DFT results

defect chalcopyrite CdGa2Se4 in I-4, -1.5% biaxial strain in the (001) plane, other dimensions held by DFT (PBE) → hole mass (harmonic mean over directions) 0.293 m_e, energy relative to the unstrained cell 3.076 meV/atom, mean in-plane stress, positive in tension -1.085 GPa
beta-NaS in P63/mmc, at 2 GPa by GW (G0W0@PBE) → computed smallest direct gap 2.933 eV
CuAu-ordered GaSb₀.₅As₀.₅, -0.8% biaxial strain in the (100) plane by DFT (PBEsol) (remark: without LO-TO splitting) → highest zone-center phonon frequency 248 cm-1
W3MoTe8 in P-6m2 by rVV10 → volume 26.6 Å³/atom
MgZnO2 in P3m1, at 10 GPa by LAK → computed smallest direct gap 2.333 eV; vs observed: MgZnO2 (alloy, P63mc): band gap 4.5 eV (film)
diphosphorus triselenide (P₂Se₃), 2D form, -1% uniaxial strain in its plane, at right angles to a shortest lattice vector by DFT (PBE) (remark: doubtful: it relaxed to a cell whose proportions differ from the given one's by over 8%) → hole mass (harmonic mean over directions) 3.461 m_e, energy relative to the unstrained cell 0.391 meV/atom, uniaxial stress, positive in tension -0.227 N/m
trigonal ordered Mo₂Se₀.₇₅Te₀.₂₅ in P3m1, #156 by DFT (LDA) → formation energy 0.25 eV/atom
CuBiSCl2 in Cmcm by MACE-MPA-0+D3(BJ) (machine-learned potential) → volume 21.5 Å³/atom; vs observed: volume 21.81 Å³/atom (diffraction)
orthorhombic Sr₂HfZrO₆ in Pmma, #51 by SevenNet-l3i5 (machine-learned potential) → volume 14.2 Å³/atom
tetragonal Sr₂ScNbO₆ in P4/mmm, #123 by DFT (r2SCAN) (remark: doubtful) → mean electron effective mass 0.46 m_e
tetragonal Nb₂Se₅ in I4/mmm, #139, at 2 GPa by DFT (r2SCAN) → lattice constant a 6.798 Å, lattice constant c 11.48 Å, density 3.636 g/cm³, mean distance to the nearest neighbour 2.415 Å, mean distance from the Se site to its 2 nearest neighbours 2.437 Å
trigonal GeReSe₄ in P3m1, #156, at 1.5 GPa by DFT (LDA) → density of states within about 0.2 eV of the Fermi level 0.692 states/eV per atom, spin polarisation near the Fermi level 38.61 %, largest spin moment on one atom 0.518 μB
tetragonal AlBN₂ in P4̄m2, #115 by PW91 (remark: doubtful) → hole mass (harmonic mean over directions) 0.727 m_e
Cd5Hg3S4Se4 in R3m by PET-OMat-S (machine-learned potential) → lowest optical phonon at the zone centre (negative if imaginary) 15.72 cm⁻¹
W2Mo2S5Se3, sheet by PET-MAD-S 1.6 (machine-learned potential) → formation energy -0.85 eV/atom
tetragonal FeCo₂MnNi₄ in P4̄m2, #115 by DFT (r2SCAN) → net magnetic moment 1.54 μB/atom
trigonal ordered Mg₀.₂₅Zn₀.₇₅O in P3m1, #156, -3.6% biaxial strain in the (0001) plane, other dimensions held by PET-OMat-S+D3(BJ) (machine-learned potential) → energy relative to the unstrained cell 32.14 meV/atom, mean in-plane stress, positive in tension -12.65 GPa
monoclinic AlNbN₂Br₂ in Pm, #6 by PBE+D3(BJ) → lattice constant a 5.633 Å, lattice constant b 3.261 Å, lattice constant c 5.664 Å, density 4.931 g/cm³, mean distance to the nearest neighbour 2.188 Å, β of the conventional cell 94.99 °
monoclinic Hf₅NbC₆ in C2/m, #12, +2.4% biaxial strain in the (001) plane, other dimensions held by DFT (r2SCAN) → density of states within about 0.4 eV of the Fermi level 0.170 states/eV per atom, energy relative to the unstrained cell 27.13 meV/atom, mean in-plane stress, positive in tension 14.29 GPa
tetragonal KCuTiN₂ in P4̄m2, #115, on the lattice of RbCuTiN2 by DFT (PBEsol) → computed band gap 0.83 eV
B2 MgDy by DFT (PBEsol) → density of states within about 0.2 eV of the Fermi level 8.619 states/eV per atom, mean Fermi velocity 0.441 10⁵ m/s, spin polarisation near the Fermi level -85.82 %, largest spin moment on one atom 4.649 μB; vs observed: ordered moment 6 μB (powder, for Dy, neutron diffraction)
trigonal AgInBr₂ in P3̄m1, #164, +1.5% biaxial strain in the (0001) plane by DFT (PBE) → strain normal to the (0001) plane -1.642 %
GeSb₂Se₂Te₂, 2D form, +2.25% uniaxial strain along a shortest lattice vector, other dimensions held by LAK (remark: doubtful: the k-points may have missed a band edge, or a crossing of bands) → electron affinity 5.05 eV
Ge3C in P3m1, +2.4% biaxial strain in the (10-10) plane by GFN1-xTB (tight binding) → density of states within about 0.2 eV of the Fermi level 0.106 states/eV per atom, energy relative to the unstrained cell 10.93 meV/atom, mean in-plane stress, positive in tension 3.729 GPa